| Crystal | Symmetry | System | experimental value | Theory | Result |
|---|---|---|---|---|---|
| Ni7P4 | P-6m2 | - | - | DFT-r2SCAN | shear modulus G 59 GPa; Young's modulus (Y) 159 GPa |
| Zn2Al3CrO8 | R-3m | V_O⁰ | - | DFT-r2SCAN | vacancy-induced Δμ_tot 0.00 μ_B |
| orthorhombic LuAlO3 | - | - | - | PBE0 | calculated Eg 8.48 eV |
| HfZr4N5 | I4/m | He_i | - | DFT-r2SCAN | binding energy of an extra helium atom to the host lattice -3.98 eV; V(host + one He atom) − V(host) 5.2 Å³; Δμ_tot of the cell upon incorporation of a single He atom 0.00 μ_B |
| PbO | P4/nmm | - | smallest direct gap 2.84 eV (300 K, optical absorption) | r2SCAN+U | calculated direct band gap 2.53 eV |
| Sc5Pt2Bi | I4/mcm | - | - | DFT-r2SCAN | total magnetic moment per atom 0.00 μB per atom |
| SrCu2O4 | I4_1/a | - | - | r2SCAN+rVV10, harmonic | lowest Γ-point optical phonon frequency (r2SCAN, negative if imaginary) 146 cm-1; r2SCAN frequency of the highest-lying Γ phonon before the LO-TO correction 685 cm-1; lowest r2SCAN vibrational frequency among modes that double the unit cell (negative for an imaginary mode) 76 cm-1; frequency of the most unstable phonon mode from r2SCAN (negative, or 0 if all modes are stable) 0 cm-1; maximum phonon frequency (r2SCAN) 689 cm-1; r2SCAN phonon frequency averaged over all modes 361 cm-1 |
| BaMg8Cd7O16 | P-1 | - | - | r2SCANh | total magnetic moment per atom 0.00 μB per atom |
| AgZn2InPo4 | I-42m | - | - | DFT-HSE06 | volume per atom 34.6 Å³/atom |
| Ti5Mo3 | Pmm2 | - | - | DFT-r2SCAN | density 6.69 g/cm3; formation energy with respect to competing phases 60 meV/atom; cohesion energy 5.07 eV per atom; DOS(EF) 1.42 per eV per atom |
| MgZn3O4 | Cm | - | - | HSE06 (on a learned potential's structures, which DFT didn't relax again where its forces were small, with any size correction from that potential's own relaxations, and in HSE06's lattice) | lowest barrier to long-range interstitial Cu migration with the HSE06 hybrid functional 0.458 eV |
| TiTa3Nb3 | P2_1/m | - | - | DFT-r2SCAN | shear modulus G 41 GPa; Young's modulus (Y) 114 GPa |